## In$_{3}$ZnHf$_{4}$ (space group I4/mmm, tetragonal)
DFT (PBEsol) results
volume: 20 Å3/atom

## PtSeO$_{4}$ (space group Cmcm, orthorhombic)
DFT (PBEsol) results
E$_{form}$: -0.6 eV atom⁻¹

## Sn$_{2}$SO$_{5}$ (space group P-42$_{1}$c, tetragonal)
LAK results
calculated direct gap E$_{g}$,dir: 3.910 eV

## ZrTaCSn (space group P3m1, trigonal), P3m1 order with 33% unlike pairs
MACE-MPA-0 (machine-learned potential) results
Hill shear modulus: 84.11 GPa
Hill-averaged Young's modulus: 215.1 GPa
max. Γ phonon freq. (computed cell): 466.3 cm⁻¹
total energy with respect to the P-3m1-ordered phase: -9.882 meV/atom
Poisson's ratio (Hill): 0.279
longitudinal acoustic velocity (polycrystalline average): 5.261 km s⁻¹

## GaLi$_{2}$Ba (space group R-3m, rhombohedral)
r2SCAN+D3(BJ) results
density of states within about 0.2 eV of the Fermi energy: 0.702 states/eV per atom
mean magnitude of the group velocity on the Fermi surface: 3.926 10⁵ m/s

## Cs2PdS2 (space group Cmc21), -3.6% biaxial strain in the (100) plane
hybrid DFT (HSE06) results
largest S–ligand distance in the first coordination shell: 2.391 Å
strain along the (100) plane normal: 1.307 %

## Pd$_{6}$CoFe$_{5}$ (space group Immm, orthorhombic)
DFT (PBEsol) results
calculated band-gap energy: 0.0 eV

## Sr2Ge3Se8 (space group C2/m), at 4 GPa
hybrid DFT (HSE06) results
calculated band-gap energy: 0.4 eV

## C$_{6}$H$_{6}$O$_{7}$ (space group P2$_{1}$2$_{1}$2$_{1}$, orthorhombic), at 2 GPa
TASK results
remark: doubtful
electron band mass: 6.20 m0

## ScY$_{3}$O$_{6}$ (space group R3, rhombohedral), +1.6% uniaxial strain along [0001], other dimensions held
r2SCAN+D3(BJ)-ATM results
remark: doubtful
directionally averaged hole effective mass (harmonic mean): 2.538 m0

## zinc-blende HgS, +2.4% uniaxial strain along [110]
AM05 results
volume: 26 Å3/atom
expt.: unstrained HgS (F-43m): volume 25.05 Å³/atom (diffraction)

## MnPbBa$_{2}$O$_{6}$ (space group P-3m1, trigonal), spins up-up-down
DFT (PBEsol) results
maximum atom-resolved spin moment: 2.682 Bohr magnetons